[SevenNet-l3i5 (machine-learned potential)] BiCa2NbO6 (space group P4/mmm): cell volume per atom = 15 Å^3/atom
[DFT-LDA] simple cubic Sb: cell volume per atom = 29 Å^3/atom; vs experiment: volume 31.55 Å³/atom (diffraction)